Simulation summary

Compound; Space group; Case; Method; Remark; Result; lab value
CGe3; P-4m2; -; GFN1-xTB (tight binding); -; bulk modulus K 96 GPa; -
Mg2SSe; R-3m; -3% biaxial strain in the (0001) plane; BEEF-vdW; -; calculated VBM–CBM gap 1.92 eV; -
MgAl2Te4; I-4; -; PBEsol+D3(BJ); -; harmonic mean of the directional hole effective masses 0.386 m0; -
tetragonal Fe2B; -; external pressure of 8 GPa; HSE12s; "doubtful; without LO-TO splitting"; highest-frequency Γ mode without LO–TO splitting 609 cm⁻¹; -
BP; R-3m; -; GFN1-xTB (tight binding); -; volume per atom 12.1 Å3/atom; BP (F-43m): volume 11.77 Å³/atom (diffraction)
NaInS2; P3m1; -; AM05; -; lowest Γ-point phonon frequency excluding acoustic modes (imaginary reported as negative) 92.92 cm⁻¹; -
TiMoN2; Pnnm; -; AM05; -; N(E) within ~0.2 eV of E_F 0.394 states/eV per atom; -
Rb2SBr6; Fm-3m; -; DFT (r2SCAN); -; calculated VBM–CBM gap 1.58 eV; -